NaCd2AlSe4 [I-4] (at 2 GPa) was studied in evGW0@r2SCAN, where its calculated minimum direct band gap equals 3.018 eV.

CsLaSe2 [P-3m1] was studied in WC, where its calculated minimum direct band gap equals 2.463 eV.

aluminium nitride [P42/mnm] (-1.5% uniaxial strain along [110]) was studied in DFT (r2SCAN), where its calculated minimum direct band gap equals 4.580 eV. In the lab, AlN (F-43m) shows a smallest direct gap of 5.93 eV (film, spectroscopic ellipsometry).

Within MN12-SX, Cs3Au2I [Immm] (-1% uniaxial strain along [001]) is found to have a calculated minimum direct band gap of 2.872 eV.